With hybrid DFT (HSE06), we obtain for KHg4Bi3 (P4/mmm) a computed band gap Eg of 0.00 eV.

Calculations on MoPd8 (I4/mmm) ((001) biaxial strain, ε = -1.5%) with hybrid DFT (HSE06) yield a ΔE vs. the undeformed cell of 4.862 meV/atom and a mean in-plane stress (negative in compression) of -3.687 GPa.

Calculations on La2PdPtGe2N2 (P-4m2) (+0.8% uniaxial strain along [110]) with DFT (r2SCAN) yield a N(E) within ~0.2 eV of EF of 0.396 states/eV per atom, a ΔE vs. the undeformed cell of 0.316 meV/atom and a tension-positive uniaxial stress of 0.748 GPa.

Calculations on RuCu3Ga5 (I-4m2) (external pressure of 20 GPa) with DFT-PBEsol (remark: doubtful) yield a N(E) within ~0.2 eV of EF of 0.383 states/eV per atom.

Calculations on BaRa2Ga3Si3H3 (R3) with DFT-PBEsol yield a V/N of 20.8 Å³/atom.

With DFT (r2SCAN), we obtain for rocksalt ErP ((110) biaxial strain, ε = +1.2%) (remark: not the ground state) a total magnetic moment per atom of 1.48 Bohr magnetons per atom.

With DFT (LDA), we obtain for Pd7Tl (Fm-3m) a computed band gap Eg of 0.00 eV.

With BEEF-vdW, we obtain for Ta2Ru5Co (P4/mmm) ((100) biaxial strain, ε = +1.5%) a N(E) within ~0.2 eV of EF of 1.185 states/eV per atom.

Calculations on SrCuTeO6 (P312) with hybrid DFT (HSE06) yield a total magnetic moment per atom of 0.11 Bohr magnetons per atom.

Calculations on TaRu6Al5 (Cmmm) with DFT (r2SCAN) yield a computed band gap Eg of 0.00 eV.

Calculations on HfPt2S6 (P-31m) with rev-vdW-DF2 yield a K0 of 36 GPa.

With AM05, we obtain for LiAs3O8 (C2/m) a computed band gap Eg of 1.55 eV.

Calculations on Sc2IrCu (Fm-3m) with DFT-PBEsol yield a ΔEf of -0.68 eV atom⁻¹.

Calculations on Mg3Zn3Se5Te (P3m1) with DFT-PBEsol yield a Voigt–Reuss–Hill shear modulus of 18.80 GPa, an aggregate Young's modulus Y (VRH) of 50.39 GPa, an elastic tensor component C11 of 79.44 GPa, an elastic tensor component C12 of 41.60 GPa and an elastic tensor component C13 of 34.87 GPa.

Calculations on CsCl-type CoGa with HISS yield a N(E) within ~0.2 eV of EF of 0.241 states/eV per atom and an average band velocity magnitude at EF of 3.768 10⁵ m/s.

With r2SCANh, we obtain for In8N2AsP3Sb2 (C2) a computed lowest direct bandgap of 0.452 eV.

With rVV10, we obtain for C7H9NO2Se (P1) (in the unit cell of C7H9NO2S) (remark: doubtful: the cell isn't fully relaxed) a conduction-band effective mass of 1.25 m_e.

With rev-vdW-DF2, we obtain for VP2O6F2 (P-3) a ΔEf of -2.45 eV atom⁻¹.

With DFT (r2SCAN), we obtain for wurtz-kesterite Cu2ZnSiS4 (-1.5% uniaxial strain parallel to [100]) a V/N of 17.8 Å³/atom. Experimentally, unstrained Cu2ZnSiS4 (Pmn21) has a volume of 18.26 Å³/atom (296 K, diffraction).

Calculations on AuZn5 (Cmmm) with LAK yield a computed band gap Eg of 0.00 eV.

Calculations on IrCo2Ni8 (C2/m) (-3% uniaxial strain parallel to [010]) with DFT (r2SCAN) yield a N(E) within ~0.4 eV of EF of 0.993 states/eV per atom, a spin polarization near the Fermi level of -63.75 % and a largest single-site spin moment (m_max) of 1.973 Bohr magnetons.

Calculations on Sr2PdGa3 (P-6m2) with DFT-PBEsol yield a N(E) within ~0.2 eV of EF of 0.639 states/eV per atom.

Calculations on Cs2CrF5 (P4/mmm) with DFT-PBEsol yield a largest single-site spin moment (m_max) of 2.768 Bohr magnetons.

Calculations on TaWMo2Co12 (P-6m2) with PET-OMat-S (machine-learned potential) yield a K0 of 234 GPa.

Calculations on HfVPt2Se8 (P2/m) (spins ferromagnetic) with HSE06+D3(BJ) yield a total magnetic moment per atom of 0.11 Bohr magnetons per atom.

With N12, we obtain for PdAu2Sn4 (R-3m) a V/N of 22.8 Å³/atom.

Calculations on Mo4SiC2P (P-6m2) with DFT-PBEsol yield a ΔEf of -0.24 eV atom⁻¹.

With HSE06@PBE, we obtain for Ga2Al4P3As3 (Pm) a computed lowest direct bandgap of 2.064 eV.

With DFT (r2SCAN), we obtain for MgTi3Ru4 (R-3m) (-1% biaxial strain in the (0001) plane) a N(E) within ~0.2 eV of EF of 0.655 states/eV per atom, a ΔE vs. the undeformed cell of 2.737 meV/atom and a mean in-plane stress (negative in compression) of -3.060 GPa.

With hybrid DFT (HSE06), we obtain for HfWAg (P4/nmm) a computed band gap Eg of 0.00 eV.

With HSEsol, we obtain for Co2P (I4/mmm) a Voigt–Reuss–Hill shear modulus of 137.3 GPa, an aggregate Young's modulus Y (VRH) of 353.7 GPa, a Voigt-Reuss-Hill Poisson ratio ν_VRH of 0.288, an isotropic aggregate VP of 7.701 km/s, a transverse acoustic velocity vT in polycrystalline form of 4.204 km/s and a Debye characteristic temperature from elastic data of 635.4 K.

Calculations on B20 CoSi ((110) biaxial strain, ε∥ = +3%, ε⊥ = 0) with N12 yield a computed band gap Eg of 0.00 eV.